DFT results

crystal  symmetry  method  remark  result  lab value
ordered In0.5Al0.5P  I-42d, no. 122  optB86b-vdW  -  theoretical minimum direct band gap 1.71 eV  In0.5Al0.5P (alloy, F-43m): smallest direct gap 2.69 eV (film, 5 K)
MnO3Ti-I  -  r²SCAN+D3  D3 may have made this false  heat of formation -2.86 eV atom⁻¹  formation enthalpy -1359 kJ/mol (hexagonal, 298 K)
YB6  Pm-3m  optB86b-vdW  -  heat of formation -0.41 eV atom⁻¹  -
cubic AlSb  -  r²SCAN-L  -  heat of formation -0.27 eV atom⁻¹  formation enthalpy -50.4 kJ/mol (298 K)
B6K  Pm-3m, no. 221  BLYP  -  theoretical band-gap energy 0.00 eV  -
LiMgO4V  Cmcm, no. 63  r²SCANh  -  theoretical band-gap energy 4.79 eV  band gap 3.43 eV (powder, UV-Vis diffuse reflectance)
CsO12Se2Ta3  P-3m1, no. 164  HSE06, corrected for spin-orbit coupling  -  heat of formation -2.20 eV atom⁻¹  -
Ca2Fe2O5  Pnma  vdW-DF3-opt2  -  spin magnetic moment μS on the iron atom 3.42 μ_B  ordered moment 4.5 μB (for Fe, 4.2 K)
rhombohedral O3V2  -  vdW-DF3-opt2  -  bulk modulus B0 244 GPa  bulk modulus 175 GPa (karelianite, corundum type, 300 K)
As2Mn2Zn  P-3m1, no. 164  LAK  in its own antiferromagnetic order  magnetic moment per atom 0.00 μ_B/atom  -
Na2O7Ti3  P21/m, no. 11  BEEF-vdW  -  a 8.656 angstrom; lattice parameter b 3.815 angstrom; c 9.273 angstrom; ∠(a, c) 101.71 degrees  -
HoIr2  Fd-3m  revTPSS  -  heat of formation -0.77 eV atom⁻¹  -